Q: What does r2SCAN meta-GGA give for Zn2PbSrO2S2 [#156]?
A: The ab-plane hole mass is 2.2 m0 and the effective hole mass along the crystallographic c axis is 2.7 m0.

Task: estimate the r2SCAN meta-GGA result for YMg$_{2}$Cu$_{9}$ [P6$_{3}$/mmc, No. 194].
Answer: Im ε$_{inter}$ at ħω = 0.5 eV 154, Im ε$_{inter}$ at ħω = 0.75 eV 76, Im ε$_{inter}$ at ħω = 1 eV 39, Im ε$_{inter}$ at ħω = 1.25 eV 21, Im ε$_{inter}$ at ħω = 1.5 eV 12 and Im ε$_{inter}$ at ħω = 2 eV 8.1

Q: What does r2SCAN meta-GGA give for BiAuO$_{2}$ [P6$_{3}$/mmc, No. 194]?
A: The energy separation ΔE to the next valence band is 0.53 eV.

Q: What does r2SCAN+U give for Cu$_{2}$NiSnO$_{4}$ [P2/m, No. 10]?
A: The m$_{e}$* at 11° from c is 0.57 m0, the effective electron mass in the b direction is 0.58 m0 and the electron mass in a direction 11° away from the perpendicular to the b–c plane is 0.62 m0.

Task: estimate the r2SCAN meta-GGA result for Ti6InC [R-3] (remark: metallic, and in good metals electrons carry most of the heat).
Answer: K/G 1.97, speed of sound (longitudinal) 6.32 km/s, shear-wave speed c$_{s}$ 3.48 km/s, mean sound speed 3.88 km/s, Debye temperature 455 K and minimum lattice thermal conductivity 1.1 W/m-K

Q: What does r2SCAN+rVV10 give for MnV2Se4S2 [R3m]?
A: The calculated band gap of the insulating spin channel is 0.35 eV.

Q: What does r2SCAN meta-GGA give for MgCrSn$_{4}$ [I4/mcm, No. 140]?
A: The formation enthalpy is 0.04 eV/atom.

Q: What does r2SCAN meta-GGA give for ordered Pd$_{7}$In$_{0.5}$Ga$_{0.5}$ [P4/mmm, No. 123]?
A: The color coordinate L* is 85, the color coordinate a* is 1, the color parameter b* is 5 and the C* value in CIELAB color space is 5.

Task: estimate the r2SCAN meta-GGA result for Li$_{3}$Hg [Fm$\bar{3}$m, No. 225].
Answer: volume 17.2 Å3/atom
In experiments on Li3Hg (Fm-3m), the volume is 17.65 Å³/atom (diffraction).

Q: What does r2SCAN+rVV10 give for KNp$_{2}$S$_{4}$ [P2/m, No. 10]?
A: The density of states at the Fermi level with spin-orbit coupling is 0.22 per eV per atom.

Q: What does HSE06+SOC give for lautite (CuAsS)?
A: The effective mass of holes m$_{h}$ along the highest-mass direction is 1.1 m0, the density-of-states mass m$_{d}$* for holes is 0.48 m0 and the 300 K effective density of valence-band states N$_{V}$ is 8.3e+18 cm^-3.

Task: estimate the r2SCAN meta-GGA result for Fe$_{4}$Ir$_{5}$Ga [P4/mmm, No. 123].
Answer: C11 314 GPa, C12 227 GPa, C13 225 GPa, C33 323 GPa, C44 153 GPa and C66 156 GPa